Computed values

* In<sub>3</sub>Al<sub>3</sub>N<sub>4</sub>As<sub>2</sub> (P3m1): MACE-MPA-0 (machine-learned potential) Voigt–Reuss–Hill shear modulus 38.32 GPa, Hill-averaged Young's modulus 102.0 GPa, elastic tensor component C<sub>11</sub> 140.7 GPa, elastic tensor component C<sub>12</sub> 75.84 GPa, elastic tensor component C<sub>13</sub> 72.17 GPa, elastic tensor component C<sub>33</sub> 188.2 GPa
* ZrSSe (P3m1): PBE+D3(BJ) Voigt–Reuss–Hill shear modulus 27.43 GPa, Hill-averaged Young's modulus 66.59 GPa, elastic tensor component C<sub>11</sub> 124.7 GPa, elastic tensor component C<sub>12</sub> 25.27 GPa, elastic tensor component C<sub>13</sub> 9.85 GPa
* CaMgAsI (Pmm2), +3% biaxial strain in the (001) plane, other dimensions held: PBEsol strain energy per atom 11.02 meV per atom, mean in-plane stress σ<sub>∥</sub> (positive = tensile) 1.581 GPa
* Cu<sub>2</sub>NiSn (Pm), -0.5% uniaxial strain along [100]: PBEsol atomic volume 13 Å³ per atom; vs expt.: unstrained Cu2NiSn (Fm-3m): volume 13.26 Å³/atom (diffraction)
* ordered W<sub>0.5</sub>Mo<sub>0.5</sub>O<sub>3</sub>, atomically thin sheet, -1% uniaxial strain in its plane, at right angles to a shortest lattice vector: HSE06@PBE (remark: doubtful) CBM depth below vacuum 7.2 eV
* anatase (titania): PBEsol energy relative to the rutile phase -19.86 meV per atom
* molybdenum ditelluride, atomically thin sheet, -0.5% biaxial strain in its plane: MACE-MPA-0 (machine-learned potential) minimum optical phonon frequency ω<sub>min</sub> at the Γ point (imaginary modes negative) 110.2 1/cm
* Cu<sub>2</sub>ZnTiSe<sub>4</sub> (I-42m): r²SCAN hole effective mass (harmonic mean over directions) 1.568 m_e
* tetratantalum hafnium pentacarbide (C2/m), +1.5% shear strain between [010] and [001]: PBEsol electronic density of states near the Fermi level (within about 0.2 eV) 0.276 states/eV per atom, strain energy per atom 2.119 meV per atom, tangential stress 4.026 GPa
* tetragonal bismuth oxide bromide: r²SCAN+D3(BJ) lattice constant a 3.923 Å, lattice constant c 8.166 Å, ρ<sub>calc</sub> 8.058 g/cm^3, average nearest-neighbor distance 2.609 Å, shortest center-to-vertex distance in the O coordination polyhedron 2.326 Å, longest O bond length in the first coordination shell 2.326 Å; vs expt.: a = 3.925 Å (powder), density 8.082 g/cm³ (tetragonal, E0_1 type)
* Hg2BiI (P3m1): SevenNet-0 (machine-learned potential) (remark: without LO-TO splitting) maximum zone-center phonon frequency (no LO-TO splitting) 89 1/cm
* Ir<sub>2</sub>PtNiSi<sub>4</sub> (Pm), +4.5% uniaxial strain along [001]: PBE lattice constant a 5.414 Å, lattice constant b 3.395 Å, lattice constant c 6.283 Å, ρ<sub>calc</sub> 10.79 g/cm^3, average nearest-neighbor distance 2.407 Å, shortest center-to-vertex distance in the Pt coordination polyhedron 2.429 Å
* RbTlBi<sub>2</sub>O<sub>4</sub> (C2), +2% uniaxial strain along [100]: PBE+D3(BJ) hole effective mass (harmonic mean over directions) 1.881 m_e
* ordered GaP<sub>0.4</sub>As<sub>0.6</sub> (Cm): PBE calculated band gap 1.0 eV; vs expt.: GaP0.4As0.6 (alloy, F-43m): band gap 1.91 eV (300 K)
* In<sub>3</sub>GaSbP<sub>3</sub> (R3m): HSE06 calculated band gap 0.9 eV
* Mn<sub>2</sub>PtNi<sub>5</sub> (Cmmm): PBEsol magnetization M 1.2 μB/atom
* WMoSTe3 (P3m1), +2% biaxial strain in the (0001) plane: rev-vdW-DF2 (remark: doubtful: the k-mesh, or the interpolation on it, may be too coarse; without LO-TO splitting) maximum zone-center phonon frequency (no LO-TO splitting) 360 1/cm
* kochkarite (PbBi4Te7) (P-3m1), +1.5% biaxial strain in the (0001) plane: PBE+D3(BJ) lattice constant a 4.475 Å, lattice constant c 23.43 Å, ρ<sub>calc</sub> 7.913 g/cm^3, average nearest-neighbor distance 3.130 Å, shortest center-to-vertex distance in the Bi coordination polyhedron 3.079 Å, longest Bi bond length in the first coordination shell 3.257 Å; vs expt.: unstrained PbBi4Te7 (P-3m1): a = 4.42 Å (powder X-ray diffraction); unstrained PbBi4Te7 (trigonal, P-3m1): density 7.91 g/cm³ (X-ray density)
* K<sub>2</sub>RbSbCl<sub>6</sub> (Fm-3m): PBE atomic volume 38 Å³ per atom
* GeBiGaSe4 (I-4m2), at 4 GPa: SevenNet-l3i5 (machine-learned potential) atomic volume 24 Å³ per atom
* LiFeH<sub>4</sub> (Cmmm): PBE (remark: without LO-TO splitting) maximum zone-center phonon frequency (no LO-TO splitting) 1966 1/cm
* WReO<sub>6</sub> (Fm-3m): PET-OMat-S (machine-learned potential) E − E(P4/mmm) 14.65 meV per atom
* MoRu (P-6m2), -1.2% biaxial strain in the (0001) plane: PET-OMAD-S (machine-learned potential) strain energy per atom 8.622 meV per atom, mean in-plane stress σ<sub>∥</sub> (positive = tensile) -7.770 GPa
* ScSbSTe<sub>2</sub>, atomically thin sheet: HSEsol (remark: doubtful) ionization potential (IP) 5.9 eV